Calculated properties

Q: What does r2SCAN+rVV10 give for maslovite (BiPtTe)?
A: The incompressibility is 100 GPa.

Task: estimate the r2SCAN+rVV10 result for Hg2GeSe4 [I-4].
Answer: incompressibility 39 GPa

Task: estimate the r2SCAN result for Ca2IrPdAl4 [Amm2].
Answer: incompressibility 61 GPa

Task: estimate the r2SCAN result for LaScRuGe2 [I-4m2].
Answer: incompressibility 106 GPa

Task: estimate the r2SCAN result for ordered V2In0.5Al0.5C [P-6m2].
Answer: incompressibility 174 GPa

Task: estimate the r2SCAN+rVV10 result for TiP2S6 [Fdd2].
Answer: incompressibility 16 GPa

Q: What does r2SCAN give for CaNiCuGa2 [I-4m2]?
A: The incompressibility is 81 GPa.

Q: What does r2SCAN give for HoPt2Si2 [P4/nmm]?
A: The incompressibility is 170 GPa.

Q: What does r2SCAN+rVV10 give for RbMnSb [P4/nmm]?
A: The incompressibility is 25 GPa.

Q: What does r2SCAN give for Bi3Mg2Nb3O14 [R-3m]?
A: The incompressibility is 159 GPa.

Q: What does r2SCAN give for Ca2AlSbO6 [P21/c]?
A: The incompressibility is 183 GPa.

Task: estimate the r2SCAN result for MgVB14 [Imma].
Answer: incompressibility 204 GPa

Task: estimate the r2SCAN result for ScZr2Mn [I4/mmm].
Answer: incompressibility 74 GPa

Q: What does r2SCAN+rVV10 give for Pb2CdO2Cl2 [C2/m]?
A: The incompressibility is 36 GPa.

Task: estimate the r2SCAN+rVV10 result for K6Si2OS6 [P21/c].
Answer: incompressibility 26 GPa

Task: estimate the r2SCAN result for Co8Si [I4/mmm].
Answer: incompressibility 203 GPa

Q: What does r2SCAN+rVV10 give for CaAs4 [P41212]?
A: The incompressibility is 43 GPa.

Q: What does r2SCAN give for ordered Y3CTe1.5S0.5 [C2/m]?
A: The incompressibility is 86 GPa.

Task: estimate the r2SCAN result for Gd5Sn3O [I4/mcm].
Answer: incompressibility 67 GPa

Q: What does r2SCAN give for GaAlO3 [R32]?
A: The incompressibility is 246 GPa.

Q: What does r2SCAN give for CoZnGe [P4/nmm]?
A: The incompressibility is 133 GPa.

Experimentally, Li2CO3 (C2/c) has a bulk modulus of 31.5 GPa (powder, high-pressure neutron diffraction).
Task: estimate the r2SCAN result for high-pressure hexagonal Li2CO3.
Answer: incompressibility 82 GPa

Q: What does r2SCAN give for Sc4Ir7Ga6 [Im-3m]?
A: The incompressibility is 180 GPa.

Q: What does r2SCAN+U give for Sr3Fe2HfO9 [P-3m1]?
A: The incompressibility is 163 GPa.

Q: What does r2SCAN give for Mg6Si2N [Fm-3m]?
A: The incompressibility is 68 GPa.

Task: estimate the r2SCAN result for AgCu3S2 [Ibam].
Answer: incompressibility 58 GPa

Task: estimate the r2SCAN result for Ba3YTi2O9 [P-3m1].
Answer: incompressibility 135 GPa

Q: What does r2SCAN give for CaY2S3 [P-3m1]?
A: The incompressibility is 83 GPa.

Task: estimate the r2SCAN result for BaAgW2O8 [P-1].
Answer: incompressibility 64 GPa

Q: What does r2SCAN+rVV10 give for Bi2InSe4 [R-3m]?
A: The incompressibility is 36 GPa.

Q: What does r2SCAN give for Cu2VO3(PO4) [Cm]?
A: The incompressibility is 68 GPa.

Task: estimate the r2SCAN+rVV10 result for Sr4SbAs2 [I-42d].
Answer: incompressibility 39 GPa